Computed values

Formula & Symmetry & Case & Functional & Remark & Result & experiment \\
\hline
C7H11NO5 & P-1 & -1% uniaxial strain along [010] & HSE06+D3(BJ) & doubtful & average electron effective mass 6.41 m₀ & - \\
CdMnSe2 & Cm & - & mBJ & - & average electron effective mass 0.27 m₀ & - \\
Sc3Co4Hg & R-3m & - & r²SCAN & - & formation energy from the elements -0.1 eV/atom & - \\
Pb2CdBr6 & P-31m & -0.5% uniaxial strain along [11-20] & LDA & - & ΔE vs. the undeformed cell 0.056 meV per atom; uniaxial stress (+ tensile, − compressive) -0.124 GPa & - \\
La2Co2NiPt & Imm2 & - & GAM & - & magnetic moment 0.4 μB/atom & - \\
ordered Ga0.6In0.4 & R-3m & - & PBEsol & - & volumetric mass density 6.654 g/cc; average distance from each atom to its closest neighbor 2.811 angstrom; unit-cell parameter a 4.435 angstrom; c 19.29 angstrom; mean In-site bond distance (CN = 6) 2.987 angstrom & - \\
LaCo4B & P6/mmm & spins ferromagnetic & r²SCAN & doubtful: it includes the strain energy of another functional's geometry & formation energy from the elements -0.1 eV/atom & - \\
Pd3Ag2Sn & Cmmm & - & PBEsol & - & min. optical phonon freq. at Γ (imag. as negative) 91.68 1/cm & - \\
Mg2Si & Fm-3m & - & PET-MAD-S 1.6 (machine-learned potential) & - & V/N 21 A^3/atom & volume 21.22 Å³/atom (diffraction) \\
LaIn2 & P6/mmm & - & MACE-MPA-0 (machine-learned potential) & - & formation energy from the elements -0.5 eV/atom & - \\
LuTaN2O & P21/c & - & MACE-MPA-0 (machine-learned potential) & - & min. optical phonon freq. at Γ (imag. as negative) 63.37 1/cm & - \\
EuNi4Sb2 & R-3m & - & HSE06 & - & magnetic moment 1.3 μB/atom & - \\
Y2Cu2Se & P-6m2 & - & PET-OMat-S (machine-learned potential) & without LO-TO splitting & highest optical phonon frequency at Γ 256 1/cm & - \\
Ir7Ge2Si2 & P3m1 & - & PBEsol & - & electronic DOS in a window of about ±0.4 eV centered on the Fermi energy 0.547 states/eV per atom & - \\
ordered Mg0.5Cd0.5S & P3m1 & -1% biaxial strain in the (10-10) plane & B3PW91 & - & theoretical smallest direct gap 3.363 eV & - \\
Y3PdAg2 & P4/mmm & - & WC & - & electronic DOS in a window of about ±0.2 eV centered on the Fermi energy 0.789 states/eV per atom & - \\
CrAu4 & I4/m & - & LDA & - & electronic DOS in a window of about ±0.2 eV centered on the Fermi energy 0.510 states/eV per atom; near-E_F spin polarization 32.80 %; largest single-site spin moment (m_max) 3.419 Bohr magnetons & ordered moment 3.2 μB (Au4X structure, for Cr, literature magnetic measurement) \\
V3Mo2 & R-3m & - & r²SCAN & - & formation energy from the elements -0.1 eV/atom & - \\
WSnS4 & Pmmn & - & HSE06+D3(BJ) & - & theoretical electronic band gap 0.0 eV & - \\
CaCdAs & C2/m & - & SevenNet-l3i5+D3(BJ) (machine-learned potential) & - & formation energy from the elements -0.7 eV/atom & - \\
RaIrPdSe6 & P-6m2 & - & rMS-RPBEl & doubtful: the cell's symmetry or starting geometry may have kept it from a lower structure & formation energy from the elements -0.3 eV/atom & - \\
Ru4Co5 & I4/mmm & - & HSE06 & - & magnetic moment 1.5 μB/atom & - \\
DyCuNiGe2 & I-4m2 & - & rMS-RPBEl & - & electronic DOS in a window of about ±0.2 eV centered on the Fermi energy 1.251 states/eV per atom; near-E_F spin polarization -68.40 %; largest single-site spin moment (m_max) 4.646 Bohr magnetons & - \\
GaAl2P3 & Cc & - & r²SCAN & doubtful & average electron effective mass 0.33 m₀ & - \\
rhombohedral double perovskite Ba2BiTaO6 & - & at 3 GPa & CHGNet 0.3.0 (machine-learned potential) & - & V/N 16 A^3/atom & - \\
TiS3 & P21/m & +4.5% shear strain between [010] and [001] & r2SCAN+D3(BJ) & - & ΔE vs. the undeformed cell 2.637 meV per atom; shearing stress (τ) 0.984 GPa & - \\
ordered Sr0.5Ca1.5IrAgN & Cmmm & - & HSE06 & - & electronic DOS in a window of about ±0.4 eV centered on the Fermi energy 0.327 states/eV per atom & - \\
ordered Cd2Ge0.5Si0.5O4 & P2/m & - & SOGGA11 & - & average electron effective mass 0.22 m₀ & - \\
CH3SiNO & Pnma & -2% biaxial strain in the (001) plane & HSE06+D3 & - & unit-cell parameter a 7.779 angstrom; unit cell dimension b 6.449 angstrom; c 7.189 angstrom; volumetric mass density 1.347 g/cc; average distance from each atom to its closest neighbor 1.348 angstrom; shortest N–neighbor distance in the first coordination shell 1.191 angstrom & CH3SiNO (Pnma): a = 7.96, b = 6.52, c = 7.1 Å (single crystal, 138 K, single-crystal X-ray diffraction, on the paper's own axes) \\
La2SnBr2 & R-3m & on the lattice of La2SnI2 & HSE06+D3 & - & theoretical smallest direct gap 1.004 eV & - \\
Nb4CrMn3 & P4/mmm & - & PET-OMat-S (machine-learned potential) & - & formation energy from the elements -0.1 eV/atom & - \\
Sc2Au2Zn3 & C2/m & +2.4% biaxial strain in the (100) plane & r²SCAN & - & electronic DOS in a window of about ±0.2 eV centered on the Fermi energy 0.436 states/eV per atom; ΔE vs. the undeformed cell 7.948 meV per atom; average in-plane normal stress (+ tensile, − compressive) 3.031 GPa & - \\